Calculations on Si₂TaZr (R3̄m, No. 166) with DFT (PBE) yield an electronic density of states near the Fermi level (within about 0.2 eV) of 0.579 states/eV per atom and a mean Fermi velocity ⟨vF⟩ of 4.333 10⁵ m/s.
With DFT (r2SCAN), we obtain for Al₂GaN₄P (I4̄2m, No. 121) an electronic density of states near the Fermi level (within about 0.2 eV) of 0.120 states/eV per atom.
With DFT (PBEsol), we obtain for RuCoSi (F-43m) an electronic density of states near the Fermi level (within about 0.2 eV) of 0.932 states/eV per atom, a mean Fermi velocity ⟨vF⟩ of 2.340 10⁵ m/s, a degree of spin polarisation around EF of -1.47 %, a Hill-averaged shear modulus GH of 42.67 GPa, a VRH Young's modulus of 120.3 GPa and an elastic stiffness constant C11 of 280.2 GPa.
With DFT (PBEsol), we obtain for AlB2-type hafnium diboride (P6/mmm, No. 191) an electronic density of states near the Fermi level (within about 0.2 eV) of 0.099 states/eV per atom, a polarization-averaged intraband plasma energy of 4.732 eV, an ωp (basal plane) of 4.813 eV, a bare c-axis plasma frequency ωp,c of 4.566 eV, a product of resistivity and electron mean free path, averaged over directions of 21.63 10⁻¹⁶ Ω m² and a basal-plane ρλ of 20.91 10⁻¹⁶ Ω m².
With WC, we obtain for δ′-dititanium nitride an electronic density of states near the Fermi level (within about 0.2 eV) of 0.415 states/eV per atom.
Calculations on C₂VW (R3m, No. 160) with DFT (PBEsol) yield an electronic density of states near the Fermi level (within about 0.2 eV) of 0.596 states/eV per atom, a mean Fermi velocity ⟨vF⟩ of 3.951 10⁵ m/s, a Hill-averaged shear modulus GH of 55.75 GPa, a VRH Young's modulus of 155.3 GPa, an elastic stiffness constant C11 of 309.9 GPa and an elastic stiffness constant C12 of 201.2 GPa.
Calculations on C₂Ta₃Ti (P3m1, No. 156) with DFT-LDA yield an electronic density of states near the Fermi level (within about 0.2 eV) of 0.605 states/eV per atom.
With PBE+SOC, we obtain for CdIn₂ (Fm3̄m, No. 225) an electronic density of states near the Fermi level (within about 0.2 eV) of 0.412 states/eV per atom.
Calculations on metallic silver (Ag) (at 15 GPa) with DFT (PBE) yield an electronic density of states near the Fermi level (within about 0.2 eV) of 0.243 states/eV per atom and a mean Fermi velocity ⟨vF⟩ of 14.81 10⁵ m/s.
Calculations on TiTaGe2 (P4mm) with DFT (PBE) yield an electronic density of states near the Fermi level (within about 0.2 eV) of 0.608 states/eV per atom and a mean Fermi velocity ⟨vF⟩ of 5.059 10⁵ m/s.
With DFT (r2SCAN), we obtain for wolfram (W) (+2% (111) biaxial strain, out-of-plane dimension fixed) an electronic density of states near the Fermi level (within about 0.2 eV) of 0.391 states/eV per atom, a mean Fermi velocity ⟨vF⟩ of 8.150 10⁵ m/s, a polarization-averaged intraband plasma energy of 7.120 eV, an ωp (basal plane) of 7.094 eV, a bare c-axis plasma frequency ωp,c of 7.172 eV and a product of resistivity and electron mean free path, averaged over directions of 9.585 10⁻¹⁶ Ω m². Experiment gives W (Im-3m) a product of resistivity and mean free path of 10.1 10⁻¹⁶ Ω m² (film, by Fuchs' model, Fuchs-Sondheimer fit of resistivity against thickness). Experiment gives unstrained W (Im-3m) a plasma energy of 7 eV (infrared surface-wave interferometry).
With DFT-LDA, we obtain for Cu₂Sc (I4/mmm, No. 139) an electronic density of states near the Fermi level (within about 0.2 eV) of 0.374 states/eV per atom and a mean Fermi velocity ⟨vF⟩ of 5.091 10⁵ m/s.
With DFT-LDA, we obtain for LiPd₂Sn (Fm3̄m, No. 225) an electronic density of states near the Fermi level (within about 0.2 eV) of 0.389 states/eV per atom and a mean Fermi velocity ⟨vF⟩ of 8.766 10⁵ m/s.
With DFT (PBE), we obtain for B2 AuZn (Pm-3m) (at 20 GPa) an electronic density of states near the Fermi level (within about 0.2 eV) of 0.219 states/eV per atom and a mean Fermi velocity ⟨vF⟩ of 15.21 10⁵ m/s.
Calculations on MoSiW (F4̄3m, No. 216) with PW91 yield an electronic density of states near the Fermi level (within about 0.2 eV) of 0.712 states/eV per atom and a mean Fermi velocity ⟨vF⟩ of 5.140 10⁵ m/s.
With DFT (PBE), we obtain for B2 PdCu (Pm-3m) (at 10 GPa) (remark: doubtful) an electronic density of states near the Fermi level (within about 0.2 eV) of 0.652 states/eV per atom.